With DFT-LDA, we obtain for TaWCo$_6$ (P4/mmm, no. 123) ((001) plane strained biaxially by +1.6%) a density of states within about 0.2 eV of the Fermi level of 1.014 states/eV per atom.
Calculations on ScB$_5$P$_6$ (Amm2, no. 38) with GFN1-xTB (tight binding) yield a volume of 15.4 Å³ per atom.
Calculations on Ba$_2$ZrTiO$_6$ (Fm$\bar{3}$m, no. 225) with DFT (PBEsol) yield a volume of 13.5 Å³ per atom.
Calculations on GaInPSb (Pmm2, no. 25) with DFT (PBE) yield a volume of 28.1 Å³ per atom.
Calculations on GeBi2Sb2Te7 (P3m1) (+3% biaxial strain in the (0001) plane) with r2SCAN meta-GGA (remark: doubtful: the gap is so narrow that the bands may be inverted) yield a mean electron effective mass of 0.15 electron masses.
Calculations on half-Heusler YPtBi (uniaxially strained by +2% along [111]) with DFT (PBE) yield a lowest optical phonon at the zone centre (negative if imaginary) of 100.8 cm⁻¹.
Calculations on WGe$_2$ (I4/mmm, no. 139) (lattice parameters set to WSi$_2$ values) with PET-MAD-S 1.6 (machine-learned potential) (remark: without LO-TO splitting) yield a highest zone-center phonon frequency of 323 cm⁻¹.
With DFT (PBE), we obtain for TiSi$_3$O$_8$ (C2, no. 5) a density of 2.049 g/cm³, a mean distance to the nearest neighbour of 1.643 Å, a lattice constant a of 7.426 Å, a lattice constant b of 7.610 Å, a lattice constant c of 7.461 Å and a β of the conventional cell of 90.01 °.
Calculations on Cd$_6$S$_3$SeTe$_2$ (P3m1, no. 156) with Stillinger-Weber (force field) yield a volume of 28.1 Å³ per atom.
With HSE03, we obtain for In2AlAs3 (P3m1) a calculated smallest direct gap of 0.887 eV.
Calculations on tetragonal BiFeO$_3$ ((001) plane strained biaxially by -0.8%) with rev-vdW-DF2 yield a volume of 13.0 Å³ per atom. In the lab, unstrained BiFeO3 (R3c) shows a volume of 12.40 Å³/atom (10 K, diffraction).
Calculations on ZnGaAlO$_4$ (Imma, no. 74) ((100) plane strained biaxially by +1.5%) with r2SCAN meta-GGA yield a longest distance from O to its first shell of neighbours of 2.017 Å and a strain normal to the (100) plane of -0.998 %.
Calculations on Ti$_2$Cl$_3$I$_3$ (Amm2, no. 38) with rev-vdW-DF2 yield a formation energy of -1.46 eV per atom.
Calculations on AlB$_3$As$_4$ (P$\bar{4}$3m, no. 215) (lattice parameters set to AlB$_3$P$_4$ values) with r2SCAN meta-GGA yield a mean distance to the nearest neighbour of 2.061 Å and a mean distance from the As site to its 4 nearest neighbours of 2.084 Å.
Calculations on YGaAl$_2$N$_4$ (P3m1, no. 156) (uniaxially strained by -3% along [0001], zero transverse strain) with DFT (PBE) (remark: without LO-TO splitting) yield a highest zone-center phonon frequency of 817 cm⁻¹.
With DFT (PBE), we obtain for InGaNAs (R3m) a formation energy of 0.21 eV per atom.
With DFT (PBE), we obtain for K6TaNbO16 (C2) (-1% biaxial strain in the (001) plane) a mean electron effective mass of 3.78 electron masses.
Calculations on β-NiAl (under an applied pressure of 2.5 GPa) with r2SCAN meta-GGA yield a density of states within about 0.2 eV of the Fermi level of 0.395 states/eV per atom, a mean Fermi velocity of 7.610 10⁵ m/s and a melting point of 2159 K. Experiment gives NiAl (Pm-3m) at ambient pressure a melting point of 1911 K.
Calculations on As$_4$Ga$_3$AlN$_8$ (P3m1, no. 156) with PET-OMat-S (machine-learned potential) (remark: without LO-TO splitting) yield a highest zone-center phonon frequency of 696 cm⁻¹.
With mBJ, we obtain for Pb$_3$ZrTi$_2$O$_9$ (Pm, no. 6) (remark: doubtful) a mean electron effective mass of 1.27 electron masses.
Calculations on Al$_3$GaO$_6$ (R3, no. 146) ((0001) plane strained biaxially by -1%) with DFT (PBEsol) (remark: doubtful) yield a hole mass (harmonic mean over directions) of 1.701 m_e.
With PET-OMAD-S (machine-learned potential), we obtain for GaBPSb (R3m) an elastic constant C44 of 44.25 GPa, a Poisson's ratio (Hill average) of 0.243, a Vickers hardness (empirical estimate) of 8.111 GPa, a longitudinal speed of sound in a polycrystal of 5.554 km/s, a transverse speed of sound in a polycrystal of 3.236 km/s and an elastic Debye temperature of 401.4 K.
Calculations on anatase HfO$_2$ with DFT (PBEsol) yield a shear modulus (Hill average) of 49.28 GPa, a Young's modulus (Hill average) of 136.4 GPa and an energy relative to the Pca21 structure of 17.76 meV/atom. When HfO2 (P21/c) is measured, the shear modulus is 109.2 GPa (powder, sonic resonance at room temperature). When HfO2 (monoclinic, P21/c) is measured, the Young's modulus is 240 GPa (298 K).
Calculations on Li$_6$CSe (P$\bar{6}$m2, no. 187) with r2SCAN+D3(BJ) yield a density of states within about 0.2 eV of the Fermi level of 0.083 states/eV per atom.